Relaxed structures from a DFT study of Ce on Zr's site in ZrO2 (P21/c)

They can include metastable forms and reference structures, such as a clean host or a free molecule. Learned potentials proposed many of the starting structures, and made any amorphous part.

A periodic cell (CeO48Zr23, charge -1, net moment 1 μB), relaxed in HSE06 with forces of up to 0.21 eV/Å left:
72
Lattice="6.0144 -5.2253 -5.2696 6.0144 5.2253 -5.2696 3.4302 0 10.5104" pbc="T T T"
O 8.507 0.853 -7.088
Zr 10.259 -0.206 -6.811
Zr 7.358 -2.808 -6.387
Zr 7.334 2.387 -6.383
O 9.096 -1.709 -6.128
O 10.943 1.248 -5.366
O 6.136 3.826 -5.294
O 6.253 -1.262 -5.155
O 11.42 -1.261 -5.153
O 8.135 -3.317 -4.518
O 8.086 1.77 -4.452
Zr 9.843 -2.363 -4.196
Zr 9.876 2.8 -4.167
Zr 6.918 0.217 -3.75
Zr 12.07 0.219 -3.745
O 8.674 -0.825 -3.464
O 5.339 1.298 -2.774
O 10.502 1.342 -2.75
O 5.25 -3.8 -2.666
O 5.848 -1.333 -2.522
O 10.964 -1.335 -2.525
O 5.703 3.766 -2.477
O 2.518 0.865 -1.815
O 7.669 0.875 -1.829
O 12.811 0.858 -1.837
O 7.737 -4.329 -1.673
Zr 14.541 -0.229 -1.576
Zr 4.254 -0.235 -1.542
Zr 9.398 -0.213 -1.542
Zr 6.492 -2.839 -1.095
Zr 6.474 2.368 -1.102
O 3.049 -1.733 -0.801
O 8.219 -1.724 -0.818
O 8.214 3.467 -0.827
O 4.917 1.256 -0.129
O 10.07 1.271 -0.134
O 5.393 -1.274 0.104
O 10.534 -1.264 0.102
O 7.233 1.737 0.813
O 12.388 1.751 0.801
O 7.215 -3.442 0.857
Zr 8.969 -2.389 1.086
Zr 8.965 2.823 1.075
Ce 0.936 0.144 1.491
Zr 6.052 0.207 1.535
Zr 11.21 0.222 1.504
O 7.801 -0.854 1.8
O 12.941 -0.85 1.756
O 7.788 4.356 1.788
O 2.856 -0.912 1.89
O 9.651 -3.886 2.464
O 9.631 1.35 2.487
O 4.497 1.354 2.503
O 10.105 -1.338 2.721
O 10.117 3.878 2.696
O 5.083 -1.358 2.774
O 6.815 0.882 3.432
Zr 8.534 -0.221 3.716
Zr 3.43 -0.234 3.765
Zr 5.61 2.396 4.14
Zr 5.648 -2.837 4.155
O 7.353 -1.722 4.447
O 7.279 3.503 4.419
O 9.137 -3.892 5.013
O 9.202 1.236 5.119
O 4.072 1.273 5.149
O 4.526 -1.274 5.373
O 6.37 1.724 6.056
Zr 8.069 2.798 6.325
Zr 8.122 -2.394 6.351
Zr 5.19 0.208 6.785
O 6.924 -0.885 7.075

A periodic cell (CeO48Zr23, charge -2), relaxed in HSE06 with forces of up to 0.16 eV/Å left:
72
Lattice="6.0144 -5.2253 -5.2696 6.0144 5.2253 -5.2696 3.4302 0 10.5104" pbc="T T T"
O 8.492 0.838 -7.076
Zr 10.253 -0.219 -6.822
Zr 7.344 -2.832 -6.383
Zr 7.324 2.381 -6.387
O 9.099 -1.733 -6.139
O 10.934 1.241 -5.369
O 6.147 3.83 -5.263
O 6.246 -1.261 -5.163
O 11.416 -1.266 -5.153
O 8.113 -3.316 -4.49
O 8.073 1.776 -4.443
Zr 9.841 -2.37 -4.198
Zr 9.866 2.802 -4.179
Zr 6.911 0.209 -3.757
Zr 12.076 0.215 -3.747
O 8.68 -0.821 -3.478
O 5.344 1.296 -2.776
O 10.499 1.34 -2.761
O 5.253 -3.817 -2.673
O 5.849 -1.34 -2.531
O 10.968 -1.339 -2.534
O 5.729 3.771 -2.486
O 12.801 0.841 -1.831
O 2.518 0.85 -1.815
O 7.659 0.852 -1.821
O 7.714 -4.354 -1.701
Zr 4.245 -0.242 -1.554
Zr 14.556 -0.235 -1.573
Zr 9.398 -0.224 -1.548
Zr 6.488 -2.851 -1.11
Zr 6.478 2.359 -1.107
O 3.056 -1.752 -0.825
O 8.225 -1.746 -0.836
O 8.222 3.444 -0.847
O 4.91 1.251 -0.131
O 10.052 1.26 -0.142
O 5.394 -1.285 0.095
O 10.532 -1.269 0.092
O 7.221 1.746 0.82
O 12.363 1.759 0.806
O 7.204 -3.44 0.853
Zr 8.969 -2.396 1.083
Zr 8.967 2.823 1.075
Ce 0.913 0.16 1.463
Zr 6.047 0.199 1.527
Zr 11.2 0.217 1.504
O 12.941 -0.842 1.748
O 2.842 -0.875 1.844
O 7.807 -0.848 1.781
O 7.807 4.375 1.768
O 9.646 -3.885 2.46
O 9.621 1.347 2.485
O 4.495 1.356 2.495
O 10.106 -1.353 2.714
O 10.139 3.869 2.686
O 5.073 -1.369 2.752
O 6.791 0.848 3.442
Zr 3.417 -0.236 3.744
Zr 8.532 -0.231 3.71
Zr 5.642 -2.849 4.148
Zr 5.615 2.389 4.136
O 7.358 -1.744 4.422
O 7.298 3.469 4.403
O 9.108 -3.897 5.039
O 9.193 1.232 5.117
O 4.059 1.266 5.138
O 4.524 -1.276 5.356
O 6.351 1.739 6.064
Zr 8.109 -2.401 6.346
Zr 8.064 2.797 6.334
Zr 5.185 0.205 6.782
O 6.935 -0.867 7.049

A periodic cell (CeO48Zr23, charge +1, net moment 1 μB), relaxed in HSE06:
72
Lattice="6.0144 -5.2253 -5.2696 6.0144 5.2253 -5.2696 3.4302 0 10.5104" pbc="T T T"
O 8.515 0.856 -7.078
Zr 10.256 -0.21 -6.805
Zr 7.356 -2.78 -6.381
Zr 7.336 2.383 -6.382
O 9.129 -1.755 -6.115
O 10.941 1.256 -5.378
O 11.438 -1.268 -5.165
O 6.233 -1.234 -5.164
O 6.186 3.893 -5.224
O 8.104 -3.272 -4.393
O 8.102 1.685 -4.443
Zr 9.951 -2.469 -4.228
Zr 9.866 2.78 -4.179
Zr 12.087 0.219 -3.754
Zr 6.78 0.274 -3.757
O 8.62 -0.855 -3.536
O 5.3 1.344 -2.752
O 10.474 1.301 -2.764
O 5.313 -3.832 -2.706
O 10.912 -1.354 -2.556
O 5.834 -1.322 -2.534
O 5.772 3.831 -2.508
O 2.487 0.852 -1.754
O 7.662 0.855 -1.849
O 12.812 0.865 -1.846
O 7.711 -4.359 -1.747
Zr 14.546 -0.216 -1.572
Zr 4.222 -0.243 -1.527
Zr 9.418 -0.185 -1.49
Zr 6.493 -2.823 -1.107
Zr 6.517 2.38 -1.113
O 8.236 -1.736 -0.886
O 3.046 -1.759 -0.794
O 8.241 3.463 -0.841
O 4.926 1.252 -0.121
O 10.072 1.272 -0.122
O 5.385 -1.285 0.098
O 10.535 -1.257 0.099
O 7.227 -3.449 0.816
O 7.234 1.739 0.803
O 12.39 1.755 0.8
Zr 8.981 -2.409 1.075
Zr 8.967 2.828 1.087
Ce 0.945 0.181 1.524
Zr 6.083 0.181 1.527
Zr 11.213 0.225 1.518
O 2.762 -0.883 1.828
O 7.816 -0.867 1.785
O 12.948 -0.834 1.776
O 7.792 4.359 1.793
O 9.646 -3.874 2.475
O 4.514 1.315 2.499
O 9.636 1.349 2.499
O 5.015 -1.383 2.747
O 10.117 -1.343 2.725
O 10.108 3.876 2.717
O 6.809 0.865 3.432
Zr 8.531 -0.216 3.705
Zr 3.439 -0.234 3.758
Zr 5.616 2.393 4.138
Zr 5.65 -2.835 4.156
O 7.354 -1.734 4.436
O 7.303 3.502 4.42
O 9.195 -3.91 5.07
O 4.062 1.269 5.135
O 9.174 1.278 5.128
O 4.53 -1.265 5.376
O 6.349 1.748 6.072
Zr 8.102 -2.39 6.339
Zr 8.046 2.838 6.331
Zr 5.187 0.211 6.796
O 6.925 -0.866 7.081

A periodic cell (CeO48Zr23, charge +2), relaxed in DD-RSH-CAM with forces of up to 0.37 eV/Å left:
72
Lattice="6.0144 -5.2253 -5.2696 6.0144 5.2253 -5.2696 3.4302 0 10.5104" pbc="T T T"
O 8.517 0.841 -7.102
Zr 10.175 -0.267 -6.757
Zr 7.342 2.367 -6.405
O 8.986 -1.846 -5.905
O 10.919 1.279 -5.407
O 6.269 -1.306 -5.158
O 6.128 3.833 -5.241
O 11.366 -1.254 -5.138
O 8.083 1.763 -4.495
Zr 9.836 2.78 -4.205
Zr 9.922 -2.334 -4.068
Zr 6.931 0.228 -3.766
Zr 12.098 0.248 -3.792
O 8.705 -0.782 -3.471
O 8.015 -3.311 -3.304
O 5.343 1.319 -2.768
O 10.563 1.347 -2.788
O 5.332 -3.897 -2.689
O 5.773 -1.304 -2.543
O 10.965 -1.338 -2.522
O 5.724 3.827 -2.476
O 7.953 -4.03 -2.061
O 12.921 0.968 -1.965
O 7.698 0.949 -1.894
O 2.478 0.906 -1.784
Zr 14.522 -0.254 -1.609
Zr 9.386 -0.18 -1.56
Zr 4.195 -0.199 -1.54
Zr 6.415 -2.736 -1.143
Zr 6.488 2.36 -1.109
O 3.017 -1.713 -0.793
O 8.142 -1.633 -0.82
O 8.164 3.623 -0.826
O 10.123 1.285 -0.176
O 4.912 1.276 -0.112
O 5.369 -1.289 0.082
O 10.494 -1.278 0.088
O 7.305 -3.613 0.577
O 12.493 1.63 0.725
O 7.291 1.683 0.715
Zr 8.931 -2.391 1
Zr 8.966 2.828 1.056
Ce 0.848 0.011 1.498
Zr 6.092 0.214 1.493
Zr 11.221 0.212 1.474
O 7.73 -0.964 1.834
O 2.756 -0.863 1.835
O 7.738 4.269 1.847
O 12.857 -0.997 1.907
O 9.639 -3.87 2.407
O 9.671 1.343 2.436
O 4.574 1.338 2.491
O 10.06 -1.322 2.678
O 10.077 3.884 2.711
O 5.018 -1.353 2.761
O 6.871 0.934 3.358
Zr 3.545 -0.281 3.733
Zr 8.509 -0.213 3.7
Zr 10.695 -2.74 3.964
Zr 5.689 -2.859 4.138
Zr 5.633 2.389 4.138
O 7.351 -1.69 4.504
O 7.251 3.571 4.499
O 9.379 -3.929 5.069
O 4.095 1.239 5.088
O 9.215 1.227 5.095
O 4.531 -1.297 5.373
O 6.386 1.654 6.012
Zr 8.024 2.755 6.341
Zr 8.113 -2.372 6.356
Zr 5.175 0.19 6.781
O 6.873 -0.925 7.114

A periodic cell (CeO48Zr23), relaxed in DD-RSH-CAM with forces of up to 0.21 eV/Å left:
72
Lattice="6.0144 -5.2253 -5.2696 6.0144 5.2253 -5.2696 3.4302 0 10.5104" pbc="T T T"
O 8.545 0.902 -7.127
Zr 10.24 -0.219 -6.803
Zr 7.358 -2.811 -6.394
Zr 7.35 2.383 -6.381
O 9.064 -1.684 -6.067
O 10.952 1.265 -5.396
O 6.168 3.882 -5.207
O 6.232 -1.269 -5.136
O 11.39 -1.266 -5.141
O 8.149 -3.44 -4.53
O 8.117 1.72 -4.491
Zr 9.841 -2.367 -4.181
Zr 9.857 2.802 -4.175
Zr 12.082 0.221 -3.751
Zr 6.926 0.22 -3.744
O 8.636 -0.89 -3.424
O 5.362 1.319 -2.779
O 10.522 1.336 -2.779
O 5.332 -3.843 -2.723
O 5.808 -1.332 -2.503
O 10.949 -1.338 -2.514
O 5.75 3.831 -2.488
O 7.695 0.912 -1.865
O 12.843 0.902 -1.877
O 7.74 -4.296 -1.797
O 2.536 0.907 -1.849
Zr 14.53 -0.232 -1.571
Zr 4.24 -0.224 -1.534
Zr 9.392 -0.218 -1.544
Zr 6.497 -2.823 -1.095
Zr 6.492 2.37 -1.104
O 3.023 -1.69 -0.763
O 8.194 -1.693 -0.786
O 8.193 3.519 -0.79
O 10.094 1.274 -0.154
O 4.939 1.266 -0.14
O 5.368 -1.279 0.124
O 10.517 -1.271 0.114
O 7.249 -3.498 0.79
O 7.261 1.7 0.769
O 12.418 1.709 0.758
Zr 8.96 -2.385 1.086
Zr 8.961 2.825 1.083
Ce 0.939 0.183 1.506
Zr 6.064 0.213 1.529
Zr 11.22 0.222 1.499
O 7.769 -0.902 1.84
O 12.922 -0.895 1.81
O 7.763 4.316 1.831
O 2.715 -0.935 1.898
O 9.663 -3.883 2.462
O 4.51 1.344 2.488
O 9.658 1.341 2.472
O 10.089 -1.335 2.739
O 10.09 3.882 2.73
O 4.996 -1.349 2.776
O 6.834 0.912 3.396
Zr 8.527 -0.221 3.716
Zr 3.425 -0.237 3.765
Zr 5.65 -2.839 4.148
Zr 5.625 2.392 4.139
O 7.331 -1.693 4.48
O 7.292 3.524 4.462
O 9.199 -3.92 5.047
O 4.083 1.269 5.126
O 9.227 1.254 5.104
O 4.508 -1.274 5.391
O 6.393 1.692 6.023
Zr 8.099 -2.378 6.347
Zr 8.065 2.803 6.337
Zr 5.196 0.215 6.788
O 6.898 -0.913 7.111

A periodic cell (CeO48Zr23, charge -1, net moment 1 μB), relaxed in DD-RSH-CAM with forces of up to 0.14 eV/Å left:
72
Lattice="6.0144 -5.2253 -5.2696 6.0144 5.2253 -5.2696 3.4302 0 10.5104" pbc="T T T"
O 8.531 0.888 -7.124
Zr 10.26 -0.203 -6.817
Zr 7.368 -2.803 -6.388
Zr 7.339 2.382 -6.385
O 9.079 -1.66 -6.099
O 10.963 1.25 -5.378
O 6.115 3.808 -5.285
O 6.235 -1.267 -5.137
O 11.403 -1.264 -5.139
O 8.156 -3.335 -4.551
O 8.103 1.732 -4.488
Zr 9.835 -2.357 -4.193
Zr 9.869 2.795 -4.17
Zr 6.923 0.216 -3.748
Zr 12.076 0.222 -3.75
O 8.653 -0.855 -3.431
O 5.353 1.291 -2.789
O 10.519 1.339 -2.765
O 5.278 -3.8 -2.68
O 5.829 -1.324 -2.507
O 10.946 -1.33 -2.511
O 5.692 3.761 -2.468
O 7.687 0.908 -1.858
O 12.83 0.889 -1.868
O 2.537 0.899 -1.847
O 7.764 -4.29 -1.693
Zr 14.527 -0.233 -1.579
Zr 4.247 -0.236 -1.538
Zr 9.39 -0.213 -1.541
Zr 6.505 -2.843 -1.099
Zr 6.481 2.366 -1.104
O 3.018 -1.692 -0.766
O 8.199 -1.687 -0.784
O 8.192 3.497 -0.788
O 4.935 1.26 -0.144
O 10.089 1.276 -0.149
O 5.372 -1.28 0.119
O 10.518 -1.265 0.116
O 7.233 -3.467 0.833
O 7.253 1.703 0.784
O 12.41 1.723 0.769
Zr 8.963 -2.385 1.088
Zr 8.957 2.823 1.077
Ce 0.946 0.14 1.477
Zr 6.057 0.207 1.535
Zr 11.219 0.227 1.499
O 7.784 -0.885 1.833
O 12.925 -0.876 1.779
O 7.766 4.323 1.82
O 2.828 -0.98 1.938
O 9.668 -3.886 2.447
O 4.514 1.348 2.488
O 9.649 1.348 2.474
O 10.092 -1.333 2.735
O 10.097 3.884 2.709
O 5.074 -1.349 2.793
O 6.836 0.912 3.403
Zr 8.528 -0.226 3.72
Zr 3.415 -0.235 3.767
Zr 5.613 2.394 4.132
Zr 5.656 -2.835 4.15
O 7.336 -1.693 4.48
O 7.254 3.532 4.451
O 9.158 -3.89 4.994
O 9.221 1.231 5.104
O 4.093 1.275 5.136
O 4.505 -1.273 5.386
O 6.391 1.688 6.023
Zr 8.056 2.793 6.33
Zr 8.115 -2.391 6.356
Zr 5.193 0.21 6.785
O 6.904 -0.917 7.108

A periodic cell (CeO48Zr23, charge -2), relaxed in DD-RSH-CAM with forces of up to 0.12 eV/Å left:
72
Lattice="6.0144 -5.2253 -5.2696 6.0144 5.2253 -5.2696 3.4302 0 10.5104" pbc="T T T"
O 8.518 0.865 -7.107
Zr 10.236 -0.24 -6.796
Zr 7.343 2.38 -6.393
Zr 7.302 -2.941 -6.339
O 9.084 -1.715 -6.077
O 10.956 1.249 -5.372
O 6.131 3.778 -5.216
O 6.221 -1.258 -5.144
O 11.419 -1.266 -5.139
O 8.15 -3.404 -4.508
O 8.122 1.705 -4.506
Zr 9.847 -2.363 -4.21
Zr 9.855 2.801 -4.178
Zr 6.922 0.202 -3.772
Zr 12.107 0.222 -3.725
O 8.649 -0.881 -3.437
O 5.39 1.301 -2.804
O 10.512 1.337 -2.774
O 5.29 -3.849 -2.668
O 5.844 -1.343 -2.509
O 10.956 -1.336 -2.524
O 5.723 3.795 -2.481
O 2.641 0.935 -1.937
O 7.703 0.909 -1.869
O 12.837 0.927 -1.879
O 7.744 -4.295 -1.796
Zr 4.237 -0.224 -1.571
Zr 9.391 -0.225 -1.55
Zr 14.631 -0.183 -1.537
Zr 6.494 -2.854 -1.106
Zr 6.495 2.366 -1.121
O 3.028 -1.701 -0.781
O 8.194 -1.695 -0.793
O 8.185 3.517 -0.792
O 4.949 1.262 -0.157
O 10.063 1.258 -0.159
O 5.372 -1.288 0.124
O 10.522 -1.273 0.103
O 7.263 -3.508 0.784
O 7.262 1.701 0.77
O 12.336 1.752 0.8
Zr 8.977 -2.389 1.087
Zr 8.964 2.838 1.085
Ce 0.901 0.178 1.406
Zr 6.063 0.208 1.516
Zr 11.2 0.213 1.505
O 7.752 -0.915 1.823
O 12.914 -0.883 1.803
O 7.797 4.326 1.831
O 2.708 -0.979 1.903
O 9.656 -3.901 2.442
O 4.509 1.34 2.463
O 9.644 1.341 2.472
O 10.063 -1.356 2.713
O 10.161 3.862 2.687
O 4.997 -1.347 2.764
O 6.834 0.905 3.376
Zr 8.53 -0.256 3.718
Zr 3.403 -0.231 3.741
Zr 5.649 2.394 4.124
Zr 5.647 -2.843 4.155
O 7.294 -1.667 4.475
O 7.286 3.517 4.457
O 8.916 -3.811 5.115
O 9.221 1.222 5.09
O 4.084 1.272 5.111
O 4.491 -1.269 5.364
O 6.389 1.685 5.99
Zr 8.044 2.794 6.337
Zr 8.108 -2.407 6.366
Zr 5.207 0.2 6.78
O 6.915 -0.89 7.083

A periodic cell (CeO48Zr23, charge -2, net moment 2 μB), relaxed in DD-RSH-CAM:
72
Lattice="6.0144 -5.2253 -5.2696 6.0144 5.2253 -5.2696 3.4302 0 10.5104" pbc="T T T"
O 8.514 0.872 -7.117
Zr 10.239 -0.226 -6.805
Zr 7.316 -2.88 -6.37
Zr 7.335 2.381 -6.391
O 9.075 -1.689 -6.095
O 10.96 1.237 -5.367
O 6.117 3.774 -5.264
O 6.227 -1.263 -5.143
O 11.41 -1.272 -5.137
O 8.169 -3.388 -4.558
O 8.115 1.711 -4.503
Zr 9.832 -2.364 -4.213
Zr 9.865 2.793 -4.176
Zr 6.919 0.208 -3.769
Zr 12.088 0.219 -3.737
O 8.646 -0.877 -3.433
O 5.372 1.285 -2.808
O 10.509 1.337 -2.77
O 5.253 -3.816 -2.65
O 5.84 -1.337 -2.515
O 10.947 -1.333 -2.518
O 5.679 3.757 -2.464
O 2.602 0.914 -1.915
O 7.697 0.91 -1.871
O 12.832 0.921 -1.883
O 7.768 -4.281 -1.733
Zr 4.238 -0.234 -1.567
Zr 14.588 -0.2 -1.568
Zr 9.388 -0.222 -1.548
Zr 6.493 -2.855 -1.104
Zr 6.484 2.359 -1.115
O 3.016 -1.694 -0.77
O 8.19 -1.686 -0.788
O 8.181 3.509 -0.787
O 4.945 1.254 -0.158
O 10.073 1.265 -0.158
O 5.37 -1.29 0.118
O 10.518 -1.268 0.105
O 7.243 -3.487 0.808
O 7.258 1.696 0.772
O 12.367 1.737 0.783
Zr 8.969 -2.386 1.081
Zr 8.957 2.83 1.079
Ce 0.918 0.137 1.464
Zr 6.06 0.203 1.521
Zr 11.207 0.22 1.5
O 7.767 -0.902 1.825
O 12.912 -0.88 1.785
O 7.778 4.321 1.82
O 2.794 -0.997 1.942
O 9.653 -3.896 2.431
O 4.513 1.341 2.47
O 9.642 1.344 2.468
O 10.069 -1.348 2.717
O 10.135 3.869 2.685
O 5.059 -1.349 2.779
O 6.838 0.911 3.38
Zr 8.527 -0.243 3.716
Zr 3.416 -0.237 3.757
Zr 5.637 2.394 4.122
Zr 5.654 -2.84 4.15
O 7.311 -1.672 4.479
O 7.262 3.526 4.45
O 9.009 -3.829 5.073
O 9.22 1.219 5.09
O 4.094 1.278 5.121
O 4.494 -1.272 5.368
O 6.399 1.677 5.994
Zr 8.046 2.797 6.323
Zr 8.119 -2.413 6.359
Zr 5.206 0.202 6.777
O 6.907 -0.915 7.093

A periodic cell (CeO48Zr23, charge +1, net moment 1 μB), relaxed in DD-RSH-CAM with forces of up to 0.12 eV/Å left:
72
Lattice="6.0144 -5.2253 -5.2696 6.0144 5.2253 -5.2696 3.4302 0 10.5104" pbc="T T T"
O 8.536 0.889 -7.106
Zr 10.253 -0.21 -6.801
Zr 7.366 -2.783 -6.382
Zr 7.339 2.383 -6.382
O 9.113 -1.719 -6.082
O 10.955 1.26 -5.387
O 11.423 -1.274 -5.151
O 6.167 3.891 -5.213
O 6.22 -1.233 -5.149
O 8.109 1.661 -4.476
O 8.132 -3.327 -4.439
Zr 9.951 -2.488 -4.237
Zr 9.854 2.778 -4.175
Zr 12.086 0.221 -3.756
Zr 6.776 0.29 -3.764
O 8.601 -0.881 -3.504
O 5.312 1.348 -2.767
O 10.487 1.297 -2.772
O 5.33 -3.831 -2.715
O 10.884 -1.358 -2.545
O 5.825 -1.313 -2.523
O 5.761 3.837 -2.497
O 7.677 0.883 -1.877
O 12.827 0.892 -1.874
O 7.726 -4.334 -1.77
O 2.511 0.881 -1.793
Zr 14.538 -0.218 -1.573
Zr 4.219 -0.248 -1.527
Zr 9.418 -0.179 -1.478
Zr 6.501 -2.825 -1.105
Zr 6.525 2.381 -1.115
O 8.221 -1.706 -0.862
O 3.024 -1.726 -0.764
O 8.224 3.487 -0.808
O 4.946 1.254 -0.135
O 10.09 1.276 -0.132
O 5.366 -1.291 0.112
O 10.52 -1.254 0.114
O 7.244 -3.475 0.793
O 7.255 1.707 0.774
O 12.412 1.729 0.772
Zr 8.978 -2.408 1.075
Zr 8.961 2.831 1.092
Ce 0.945 0.187 1.516
Zr 6.092 0.176 1.526
Zr 11.22 0.232 1.521
O 7.801 -0.897 1.814
O 12.929 -0.859 1.806
O 7.768 4.33 1.822
O 2.734 -0.925 1.869
O 9.662 -3.877 2.459
O 4.532 1.304 2.482
O 9.652 1.348 2.489
O 10.105 -1.34 2.739
O 10.091 3.882 2.73
O 5.002 -1.38 2.762
O 6.83 0.891 3.404
Zr 8.529 -0.22 3.707
Zr 3.43 -0.238 3.761
Zr 5.62 2.389 4.133
Zr 5.658 -2.833 4.154
O 7.281 3.53 4.446
O 7.34 -1.708 4.464
O 9.214 -3.91 5.056
O 4.079 1.272 5.12
O 9.185 1.282 5.116
O 4.512 -1.266 5.389
O 6.368 1.721 6.04
Zr 8.101 -2.385 6.342
Zr 8.035 2.845 6.331
Zr 5.192 0.214 6.792
O 6.91 -0.892 7.107

A periodic cell (CeO48Zr23, charge -2, net moment 2 μB), relaxed in HSE06 with forces of up to 0.16 eV/Å left:
72
Lattice="6.0144 -5.2253 -5.2696 6.0144 5.2253 -5.2696 3.4302 0 10.5104" pbc="T T T"
O 8.498 0.838 -7.086
Zr 10.244 -0.23 -6.801
Zr 7.309 -2.879 -6.367
Zr 7.334 2.384 -6.394
O 9.09 -1.728 -6.125
O 10.94 1.233 -5.356
O 6.14 3.789 -5.276
O 6.247 -1.26 -5.162
O 11.425 -1.273 -5.149
O 8.14 -3.367 -4.527
O 8.094 1.742 -4.474
Zr 9.833 -2.375 -4.214
Zr 9.867 2.795 -4.178
Zr 6.913 0.205 -3.769
Zr 12.081 0.216 -3.738
O 8.665 -0.849 -3.465
O 5.357 1.289 -2.794
O 10.49 1.341 -2.757
O 5.238 -3.817 -2.64
O 5.861 -1.343 -2.53
O 10.964 -1.336 -2.536
O 5.7 3.76 -2.476
O 2.581 0.886 -1.884
O 12.815 0.889 -1.854
O 7.679 0.88 -1.841
O 7.741 -4.315 -1.697
Zr 4.245 -0.234 -1.571
Zr 9.396 -0.221 -1.55
Zr 14.591 -0.203 -1.575
Zr 6.486 -2.851 -1.1
Zr 6.477 2.361 -1.111
O 3.036 -1.725 -0.802
O 8.21 -1.716 -0.817
O 8.2 3.479 -0.819
O 4.926 1.249 -0.145
O 10.055 1.262 -0.142
O 5.386 -1.287 0.102
O 10.537 -1.265 0.092
O 7.223 -3.456 0.839
O 7.239 1.726 0.804
O 12.351 1.764 0.813
Zr 8.975 -2.39 1.08
Zr 8.965 2.829 1.075
Ce 0.916 0.14 1.483
Zr 6.049 0.201 1.523
Zr 11.201 0.219 1.502
O 7.786 -0.87 1.793
O 12.934 -0.851 1.757
O 7.795 4.351 1.788
O 2.811 -0.956 1.908
O 9.635 -3.893 2.448
O 4.493 1.344 2.485
O 9.624 1.348 2.483
O 10.09 -1.352 2.705
O 10.152 3.869 2.673
O 5.076 -1.356 2.764
O 6.818 0.883 3.411
Zr 8.535 -0.238 3.713
Zr 3.421 -0.232 3.755
Zr 5.626 2.397 4.122
Zr 5.648 -2.841 4.153
O 7.33 -1.701 4.447
O 7.282 3.499 4.421
O 8.998 -3.846 5.085
O 9.201 1.224 5.105
O 4.075 1.276 5.135
O 4.514 -1.269 5.353
O 6.38 1.715 6.025
Zr 8.061 2.8 6.324
Zr 8.126 -2.411 6.357
Zr 5.2 0.205 6.777
O 6.926 -0.882 7.058
